Simulation summary

Q: What does rev-vdW-DF2 give for PdPtSe2O6 [P-1] (-2% uniaxial strain along [001])?
A: The effective mass of electrons is 1.48 m0.

Q: What does GGA-PBEsol give for PbTi3 [Pm-3m]?
A: The mean density of states in a window of roughly ±0.2 eV centred on EF is 1.539 states/eV per atom, the mean Fermi velocity ⟨vF⟩ is 1.967 10⁵ m/s, the Hill shear modulus is 29.99 GPa, the Hill-averaged Young's modulus is 82.87 GPa, the stiffness matrix element C11 is 121.5 GPa and the stiffness matrix element C12 is 114.2 GPa.

Task: estimate the LDA result for CoMn2Ge [F-43m].
Answer: net magnetization 0.75 μB per atom
Experiment gives it a saturation moment per atom of 0.7475 μB (polycrystal, 5 K, SQUID).

Task: estimate the LDA result for ZnPb5Se6 [C2/m] (+3% uniaxial strain along [001], other dimensions held).
Answer: calculated band gap 0.49 eV

Task: estimate the SevenNet-l3i5 (machine-learned potential) result for NiPt2CoFe6 [P4mm] (remark: without LO-TO splitting).
Answer: maximum zone-center phonon frequency (no LO-TO splitting) 323 1/cm

Q: What does r2SCAN+D3(BJ) give for C6H4S4 [P-1]?
A: The volume per atom is 14.2 A^3/atom.
In experiments on it, the volume is 14.46 Å³/atom (100 K, diffraction).

Task: estimate the rigid-ion Morse (force field) result for SnMg6O8 [Fm-3m] (-1.5% biaxial strain in the (001) plane).
Answer: E_strained − E_unstrained 3.590 meV atom⁻¹ and mean in-plane stress σ∥ (positive = tensile) -3.739 GPa

Task: estimate the r²SCAN result for Pd4Pt2ZrHf [P4/mmm] (+0.8% biaxial strain in the (110) plane).
Answer: out-of-plane strain normal to (110) -0.826 %

Q: What does AK13 give for InWN3 [Pmc21] (+3% biaxial strain in the (001) plane)?
A: The median of the optical transition energies is 4.074 eV.

Task: estimate the r²SCAN result for cubic perovskite NiAgF3.
Answer: calculated band gap 1.49 eV

Q: What does PET-OMAD-S (machine-learned potential) give for ordered Hf0.125Zr0.875Si [Cm]?
A: The formation energy is -1.01 eV/atom.

Task: estimate the rVV10 result for carbon disulfide [P4_2/mnm] (at 0.5 GPa) (remark: doubtful).
Answer: direction-averaged hole mass mh (harmonic mean) 0.897 m0

Task: estimate the PET-OMat-S (machine-learned potential) result for Cu4NiSr [P-6m2].
Answer: formation energy -0.08 eV/atom

Task: estimate the PBEsol+DMFT result for ZrVNi2Ge4 [P4mm].
Answer: largest long-lived d-shell local moment in the paramagnetic state 0.508 μ_B, highest instantaneous on-site magnetic moment of the d electrons 1.985 μ_B and QP mass enhancement 1.372

Q: What does PET-OMat-S (machine-learned potential) give for Cu3Ag3In2 [R-3m] (-1.5% biaxial strain in the (10-10) plane)?
A: The volume per atom is 16.6 A^3/atom.

Task: estimate the N12 result for In5CuNi2 [Imm2] (at 16 GPa).
Answer: mean density of states in a window of roughly ±0.2 eV centred on EF 0.342 states/eV per atom

Task: estimate the optB88-vdW result for Cd3MgS3Se [Pmmm].
Answer: mean density of states in a window of roughly ±0.2 eV centred on EF 0.115 states/eV per atom

Task: estimate the GGA-PBEsol result for Pd5Pt2Fe2Mn [P4mm].
Answer: maximum local spin moment 3.705 μ_B

Q: What does r²SCAN give for Pt3AuSn8 [R-3] (at 3 GPa)?
A: The volume per atom is 23.2 A^3/atom.

Task: estimate the rVV10 result for SnPt2STe4Se [Cm] (+3% shear strain between [001] and [010]).
Answer: mean density of states in a window of roughly ±0.2 eV centred on EF 0.309 states/eV per atom, E_strained − E_unstrained 1.055 meV atom⁻¹ and shearing stress (τ) 0.421 GPa

Task: estimate the r²SCAN result for Al3PtFe2 [P4/mmm] (+1% uniaxial strain along [100]) (remark: doubtful: the k-mesh, or the interpolation on it, may be too coarse).
Answer: mean ε_trans -0.484 %

Q: What does r²SCAN give for CoFe2LuC [P4/mmm]?
A: The formation energy is 0.03 eV/atom.

Q: What does r2SCAN+SOC give for Ta2Sn3Zr3N2 [Fmmm]?
A: The mean density of states in a window of roughly ±0.2 eV centred on EF is 0.502 states/eV per atom.

Task: estimate the GGA-PBEsol result for AgInS2 [P3m1].
Answer: frequency of the lowest Γ-point optical mode (negative values denote imaginary frequencies) 30.69 1/cm